Simulation summary

Calculations on Hg5S2Se2Te (space group Imm2) with Stillinger-Weber (force field) yield a volume of 28 A^3/atom.
Calculations on the (001) surface of rock-salt AlAs (space group Fm-3m) (13.1 Å film) with PBEsol (remark: doubtful) yield a DOS within ~0.2 eV of E_F of 0.385 states/eV per atom.
With PBE, we obtain for the (010) surface plane of MgV2O6 (space group C2/m) (thickness t = 6.9 Å) a calculated band gap of 2.8 eV.
With PBE+D3, we obtain for AgAu3As4O12 (space group C2) (remark: doubtful: it includes the strain energy of another functional's geometry) an enthalpy of formation of -0.7 eV/atom.
Calculations on BaMn2P2 (space group I4/mmm) with PET-OMat-S (machine-learned potential) yield a volume of 19 A^3/atom. In experiments on it, the volume is 21.29 Å³/atom (diffraction).
Calculations on a Bi dopant on a Mg site (BiMg) in KMgAs (space group Pmmn) ((100) biaxial strain ε_∥ = -3% (ordered-cell indexing), 1 of 8 sublattice sites) with SevenNet-l3i5+D3(BJ) (machine-learned potential) yield a ΔE_sub of 2.0 eV.
Calculations on the (11-20) surface plane of NiPd (space group R-3m) (thickness t = 3.9 Å) with LDA yield a work function Φ of 5.1 eV.
With MEAM (force field), we obtain for Co3Pd (space group Imm2) a K_0 of 275 GPa.
With r2SCAN, we obtain for a Ba dopant on a Sr site (BaSr) in SrGa2 (space group P6/mmm) (on 1 of 8 sublattice sites) a DOS within ~0.4 eV of E_F of 0.384 states/eV per atom.
Calculations on a Ga dopant on a Si site (GaSi) in beta-Si3N4 (on 1 of 12 sublattice sites) with PBE (remark: doubtful: it includes the strain energy of another functional's geometry) yield a ΔE_sub of 3.4 eV.
With r2SCAN, we obtain for a neutral S-on-Mg antisite (SMg) (site 7 of 8) in MgS (space group P3m1) (Mg-rich environment, 64 atoms per supercell) a ΔE_f of 8.9 eV.
Calculations on a neutral O vacancy (site 2 of 2) in Sc2GaAlO6 (space group R3) (40-atom cell, from the pure elements) with SevenNet-0 (machine-learned potential) yield a ΔE_f of 5.7 eV.
Calculations on a sheet of Na2ReI6 (space group R-3) (1 layer) with rev-vdW-DF2 yield an E_vac − E_VBM of 6.2 eV.
With PBEsol, we obtain for Si2CGe (space group P3m1) an a-axis length of 3.482 Å, a unit cell dimension c of 11.80 Å, a density of 3.775 g cm⁻³, a ⟨d_NN⟩ of 2.038 Å and a minimum nearest-neighbour distance of 1.881 Å.
Calculations on a neutral Li vacancy in LiAlSn2O6 (space group R3) (40-atom cell) with PBE+D3 yield a total magnetic moment per cell of 1 μ_B and a maximum spin magnetic moment on a single atom of 0.203 μ_B.
Calculations on a neutral vacancy on the Th sublattice (VTh) in ThNi2 (space group Fd-3m) (cell size N_atoms = 24) with r2SCAN+rVV10 yield a DOS within ~0.4 eV of E_F of 0.703 states/eV per atom.
Calculations on the (010) surface plane of orthorhombic Sr2Si (thickness t = 10.3 Å) with PET-MAD-S 1.6 (machine-learned potential) yield a surface formation energy of 0.7 J m⁻².
Calculations on a sheet of In4Ga2TeSe5 (space group Cm) (2 layers) with optB88-vdW yield a cleavage energy E_cl of 0.3 J m⁻².
With PBEsol, we obtain for In3P2As (space group P3m1) an enthalpy of formation of -0.2 eV/atom.
With revPBE+D3(BJ), we obtain for B1 InN (remark: doubtful: the gap is so narrow that the bands may be crossed or inverted) a calculated minimum vertical band gap of 0.787 eV. Measurements on InN (P63mc) find a band gap of 0.7 eV (photoluminescence).
Calculations on a sheet of Mo4Se5S3 (space group Cm) (1 layer) with SevenNet-0+D3(BJ) (machine-learned potential) yield a cleavage energy E_cl of 0.5 J m⁻².
Calculations on Cs2AgSbCl6 double perovskite (space group Fm-3m) with r2SCAN yield a mean clamped-ion dielectric constant of 4.097, a long-wavelength index of refraction (isotropic average) of 2.024 and a birefringence (n_e − n_o) of 0.000.
Calculations on Mn2PdNi (space group P4/mmm) with vdW-DF-C09 yield a magnetic moment per atom of 2.2 μ_B/atom.
With HSE06@PBE, we obtain for a 2D sheet of 4H-SnS2 (2 ML) a calculated band gap of 2.2 eV. Experimentally, bulk SnS2 (4-layer polytype, P63mc) has a band gap of 2.22 eV (optical absorption).